DFT results

[DFT-LDA] Cs₃BP₂(110) surface (C2/c), 19.8 Å film: theoretical minimum direct energy gap = 1.439 eV
[PBEsol+D3] In₄GaP₄As(100) surface (I4̄m2), 6.2 Å film: theoretical minimum direct energy gap = 0.819 eV
[r2SCAN meta-GGA] AuGaSe₂(101) surface (P4₂/m), 4.4 Å film: theoretical minimum direct energy gap = 2.189 eV
[HSE06 hybrid DFT] Rb2OsO4 (I-42m): theoretical minimum direct energy gap = 2.720 eV
[HISS] Sr₆SiSn₂ (P6̄2m): theoretical minimum direct energy gap = 0.153 eV
[HSE06 hybrid DFT] HfWO₄(110) surface (I4₁md), 7.2 Å film: theoretical minimum direct energy gap = 0.756 eV
[HSEsol] MgCd₂Se₂Te(112̄0) surface (P3m1), 4.4 Å film: theoretical minimum direct energy gap = 3.109 eV
[GGA-PBEsol] ThNiSi (I41md), (110) surface, 4.3 Å film (remark: doubtful: the gap is so narrow that the bands may be crossed or inverted): theoretical minimum direct energy gap = 0.076 eV
[HSEsol] Bi₃SbS₆, (110) film, about 8 Å thick (on the ordered crystal's own axes), with Se for the outermost S: theoretical minimum direct energy gap = 1.142 eV
[LAK] RuSeTe(001) surface (P2₁/c), 12.3 Å film: theoretical minimum direct energy gap = 0.930 eV
[r2SCAN meta-GGA] Ba₂Cu₂Cd₂S₅ (C2/m): theoretical minimum direct energy gap = 1.493 eV [measured: band gap = 2.21 eV (UV-vis diffuse reflectance)]
[HSE06 hybrid DFT] Al₅P₂As₃(100) surface (C2), 4.4 Å film: theoretical minimum direct energy gap = 0.692 eV
[MS0] Sr2CdSb2 (Cmc21), (110) surface, 9.1 Å film: theoretical minimum direct energy gap = 0.987 eV
[HSE06 hybrid DFT] hexagonal diamond silicon(101̄1) surface (P6₃/mmc), 13.2 Å film, hydrogen-capped: theoretical minimum direct energy gap = 1.606 eV, E_surf with the bulk solid and H₂ molecules as reference states = 0.275 J/m2 [measured: bulk Si (diamond, Fd-3m): smallest direct gap = 3.3 eV (300 K)]
[GGA-PBEsol] In₂GaAlTe₄(100) surface (C2), 7.0 Å film: theoretical minimum direct energy gap = 0.985 eV
[GGA-PBEsol] magnesium orthogermanate (Pbam): theoretical minimum direct energy gap = 3.323 eV [measured: Mg2GeO4 (spinel, Fd-3m): optical gap = 5.1 eV (film, spectroscopic ellipsometry)]
[HSE06 hybrid DFT] scheelite-type hafnium germanate(101) surface, 13.2 Å film: theoretical minimum direct energy gap = 5.217 eV
[HSE03] Ba₂AuP (Fm3̄m): theoretical minimum direct energy gap = 1.184 eV, hole effective mass (harmonic mean over directions) = 0.244 m₀
[HISS] RbAu₂AsS₄(010) surface (I222), 11.8 Å film: theoretical minimum direct energy gap = 3.095 eV
[r²SCAN+D3(BJ)-ATM+SOC] LiCaGaF₆(112̄0) surface (P312), 7.6 Å film: theoretical minimum direct energy gap = 6.121 eV
[PBE0@PBE] Ca2ZrSnS6 (P21/c), (010) surface, 10.5 Å film: theoretical minimum direct energy gap = 2.581 eV
[GGA-PBEsol] SrPbSe₂(110) surface (P4/mmm), 12.3 Å film: theoretical minimum direct energy gap = 1.262 eV
[optB88-vdW] Sr₂SnS₃(001) surface (C2/c), 15.9 Å film: theoretical minimum direct energy gap = 2.028 eV
[vdW-DF-C09] TlCdSb (Pnma), (010) surface, 4.9 Å film: theoretical minimum direct energy gap = 0.539 eV